Computed values

Calculations on Ti2TaS5Se (space group P3m1) (at 3 GPa) with rVV10 yield a volume of 18.9 A^3/atom. Calculations on A15 V$_{3}$Ga (space group Pm-3n) with AM05 yield a volume of 13.3 A^3/atom. With DFT (PBEsol), we obtain for BaSm2O3 (space group P-3m1) a volume of 16.6 A^3/atom. Calculations on monoclinic Ca$_{2}$Nb$_{2}$O$_{7}$ (space group C2/m) with r2SCAN meta-GGA yield a volume of 16.0 A^3/atom. In experiments on Ca2Nb2O7 (Pna21), the volume is 12.72 Å³/atom (diffraction). With HSE06+D3(BJ), we obtain for rhombohedral VSn$_{2}$S$_{3}$Se$_{3}$ (space group R3) (+2.4% biaxial strain in the (0001) plane) a volume of 22.2 A^3/atom. Calculations on RbCdSbBr3Cl3 (space group P1) (-1.6% uniaxial strain along [100]) with DFT (PBEsol) yield a volume of 34.5 A^3/atom. Calculations on SnCl4 (space group I-42m) with r²SCAN+D3(BJ) yield a volume of 30.6 A^3/atom. Calculations on orthorhombic Nb$_{2}$Ir$_{3}$Pt$_{3}$ (space group Fmmm) with AM05 yield a volume of 15.0 A^3/atom. Calculations on rhombohedral Ba$_{2}$Co$_{2}$Zn (space group R-3m) with r²SCAN+rVV10 yield a volume of 28.4 A^3/atom. Calculations on Mg3Nb2O8 (space group C2/m) (-4.5% uniaxial strain along [001]) with HSE06 hybrid DFT yield a volume of 11.5 A^3/atom. With r²SCAN-L, we obtain for TaPd2 (space group Cmcm) (-0.8% biaxial strain in the (001) plane) a volume of 15.9 A^3/atom. Measurements on unstrained TaPd2 (Immm) find a volume of 15.36 Å³/atom (diffraction). With SevenNet-0 (machine-learned potential), we obtain for tetragonal NiPdIn$_{4}$ (space group P4/mmm) a volume of 21.2 A^3/atom. Calculations on rhombohedral InGaN$_{2}$ (space group R-3m) (at 6 GPa) with LAK yield a volume of 11.0 A^3/atom. Calculations on Ba2LaNbO6 (space group I4/m) (+1.6% uniaxial strain along [100]) with PET-OMAD-S (machine-learned potential) yield a volume of 16.2 A^3/atom. Measurements on unstrained Ba2LaNbO6 (C2/m) find a volume of 16.10 Å³/atom (diffraction). With DFT (PBEsol), we obtain for Cs2PdF3Cl (space group Amm2) a volume of 25.6 A^3/atom. Calculations on tetragonal CaAl$_{2}$Te$_{4}$ (space group I422) with r2SCAN meta-GGA yield a volume of 32.1 A^3/atom. With HSE06 hybrid DFT, we obtain for rhombohedral Cd$_{8}$S$_{6}$SeTe (space group R3m) (+1% uniaxial strain along [0001]) a volume of 27.1 A^3/atom. With MACE-MPA-0 (machine-learned potential), we obtain for monoclinic Sr$_{6}$Ag$_{3}$AlSn$_{2}$ (space group C2) a volume of 33.9 A^3/atom. With DFT (PBEsol), we obtain for orthorhombic AgCuS (space group Cmcm) a volume of 17.6 A^3/atom. Experiment gives it a volume of 18.00 Å³/atom (diffraction). With rigid-ion Morse (force field), we obtain for rock salt SrO (space group Fm-3m) (at 4 GPa) a volume of 16.3 A^3/atom. Experiment gives SrO (Fm-3m) at ambient pressure a volume of 17.19 Å³/atom (298 K, diffraction). With r²SCAN+D3(BJ)-ATM, we obtain for monoclinic ZnN$_{6}$ (space group P2$_{1}$/c) (+2% biaxial strain in the (001) plane) a volume of 13.8 A^3/atom. With MACE-MPA-0 (machine-learned potential), we obtain for cubic LaSc$_{3}$S$_{4}$ (space group Pm-3m) (-0.75% biaxial strain in the (001) plane) a volume of 20.0 A^3/atom. Calculations on rock-salt ZnTe (space group Fm-3m) with MACE-MPA-0 (machine-learned potential) yield a volume of 23.9 A^3/atom. As measured, ZnTe (F-43m) has a volume of 28.22 Å³/atom (diffraction). With HSE06 hybrid DFT, we obtain for trigonal MgTlBiCl$_{6}$ (space group P312) (-2.4% biaxial strain in the (11-20) plane) a volume of 31.3 A^3/atom. Calculations on NaRhCl6 (space group R-3) with rMS-RPBEl yield a volume of 27.8 A^3/atom. Calculations on KRbZnSnTe4 (space group I222) with DFT (PBEsol) yield a volume of 33.0 A^3/atom. With PET-OMat-S (machine-learned potential), we obtain for trigonal NbSi$_{2}$C$_{3}$ (space group P3m1) a volume of 11.8 A^3/atom. With HSE06 hybrid DFT, we obtain for Cs2BaSn2Te4 (space group C2/m) a volume of 43.4 A^3/atom. With BEEF-vdW, we obtain for Co2NiSi3 (space group C2/m) a volume of 11.3 A^3/atom. Calculations on MgCdSSe (space group P3m1) with DFT (PBEsol) yield a volume of 25.3 A^3/atom. With HSE06 hybrid DFT, we obtain for GaAlB2P4 (space group Pm) (-0.8% biaxial strain in the (100) plane) a volume of 15.7 A^3/atom. Calculations on trigonal TiMo$_{2}$Si$_{2}$C$_{5}$ (space group P3m1) with DFT-LDA yield a volume of 11.4 A^3/atom.